Heusler TaRu2Al in Fm-3m (at 15 GPa) was studied in PET-OMat-S (machine-learned potential) (remark: without LO-TO splitting), where its highest zone-center phonon frequency equals 329 cm⁻¹. Within PBEsol, InAlSb2 in R3m, #160 (under uniaxial strain of -1% in the [0001] direction) is found to have a theoretical band gap of 0.20 eV. Within r2SCAN, Rb2IrF6 in P-3m1 is found to have a largest spin moment on one atom of 0.523 μB. Within PBEsol, Ga3Al2As3Bi2 in R3m, #160 (same cell size and shape as Ga3Al2Sb3Bi2) is found to have a density of states within about 0.2 eV of the Fermi level of 0.116 states/eV per atom. In experiments on CeO2 (Fm-3m), the volume is 13.18 Å³/atom (298 K, diffraction). CeO2 in I41/amd, #141 was studied in PBE, where its volume equals 18.4 Å³ per atom. Experimentally, CaTiO3 (orthorhombic perovskite, Pnma) has a smallest direct gap of 3.5 eV (Gamma-Gamma, approximate). cubic perovskite CaTiO3 was studied in GW (G0W0 from PBE), where its theoretical smallest direct gap equals 3.849 eV. Within r2SCAN, Ta2NbC3 in P-6m2, #187 (under uniaxial strain of -3% in the [0001] direction) is found to have a density of 10.53 g/cm³ and a mean transverse strain of 0.644 %. Within SevenNet-l3i5+D3(BJ) (machine-learned potential), Ga4Te2SeS in P3m1 (remark: without LO-TO splitting) is found to have a highest zone-center phonon frequency of 274 cm⁻¹. Ti2MoCo in P4/mmm, #123 was studied in MACE-MPA-0 (machine-learned potential), where its volume equals 14.5 Å³ per atom. As measured, BiSBr (Pnma) has a density of 6.83 g/cm³ (298 K, X-ray) and a = 8.155, b = 4.064, c = 9.86 Å (powder X-ray diffraction, on the paper's own axes). demicheleite-(Br) (BiSBr) in Pnma, #62 was studied in PBE+D3(BJ), where its density equals 6.628 g/cm³, its mean distance to the nearest neighbour equals 2.769 Å, its lattice constant a equals 8.153 Å, its lattice constant b equals 4.054 Å, its lattice constant c equals 9.730 Å and its mean distance from the Br site to its 2 nearest neighbours equals 3.046 Å. In experiments on YTaO4 (C2/c) at ambient pressure, the band gap is 5.0 eV (transmittance). Within PBE, YTaO4 in P-4m2, #115 (at 6 gigapascals) is found to have a theoretical smallest direct gap of 2.937 eV. In3PAs2 in Imm2, #44 was studied in PBEsol, where its formation energy equals -0.20 eV per atom. Within PBEsol, FeAs in Pnma, #62 (same cell size and shape as FeP) is found to have a mean distance to the nearest neighbour of 2.206 Å and a mean distance from the As site to its 8 nearest neighbours of 2.350 Å. Within WC, MgLi2In in Fm-3m is found to have a density of states within about 0.2 eV of the Fermi level of 0.303 states/eV per atom and a mean Fermi velocity of 9.986 10⁵ m/s. A two-dimensional (2D) nanosheet of In2GaSe2S (uniaxially strained by +1.5% along a shortest lattice vector, transverse dimensions unchanged) was studied in HSE06@PBE, where its electron affinity equals 4.19 eV. Within PBEsol, LiCo2S2O2 in Cm, #8 (ε_biax = +2.4% in the (001) plane, all other strains zero) is found to have an energy relative to the unstrained cell of 9.117 meV/atom and a mean in-plane stress, positive in tension of 5.231 GPa. Within PBE, Al4As3Sb in R3m, #160 ((0001)-plane biaxial strain: -2%) is found to have a lattice constant a of 4.058 Å, a lattice constant c of 41.05 Å, a density of 3.867 g/cm³, a mean distance to the nearest neighbour of 2.495 Å, a shortest distance from Sb to its first shell of neighbours of 2.586 Å and a longest distance from Sb to its first shell of neighbours of 2.676 Å. Within rSCAN, MoPt5 in Cm (+3% biaxial strain in the (001) plane) is found to have a density of states within about 0.2 eV of the Fermi level of 0.863 states/eV per atom. As measured, ScSb (Fm-3m) has a = 5.852 Å (NaCl type). Within PBEsol, rock-salt ScSb in Fm-3m is found to have a density of 5.661 g/cm³, a mean distance to the nearest neighbour of 2.902 Å, a lattice constant a of 5.805 Å and a mean distance from the Sb site to its 6 nearest neighbours of 2.902 Å. RuCo4Si10 in C2/m was studied in PBE, where its shortest distance from Co to its first shell of neighbours equals 2.276 Å and its longest distance from Co to its first shell of neighbours equals 2.394 Å. When unstrained ZnS (phase not stated) is measured, the electronic permittivity is 5.2 (optical dielectric constant). Within PBE, wurtzite ZnS in P63mc (-1% biaxial strain in the (0001) plane) is found to have a lowest optical phonon at the zone centre (negative if imaginary) of 68.70 cm⁻¹ and a mean electronic relative permittivity of 5.846. Experimentally, unstrained LaVO4 (P21/c) has a volume of 13.90 Å³/atom (293 K, diffraction). Within PBEsol, tetragonal LaVO4 ((100)-plane biaxial strain: +2%) is found to have a volume of 15.4 Å³ per atom. Within PET-OMat-S (machine-learned potential), AuCuAs in P4/nmm, #129 is found to have a bulk modulus of 101 GPa. Within PBE, YAl3O6 in C2/m, #12 ((001)-plane biaxial strain: -0.75%) is found to have a lattice constant a of 10.70 Å, a lattice constant b of 3.261 Å, a lattice constant c of 6.954 Å, a density of 3.818 g/cm³, a mean distance to the nearest neighbour of 1.840 Å and a shortest distance from Y to its first shell of neighbours of 2.225 Å.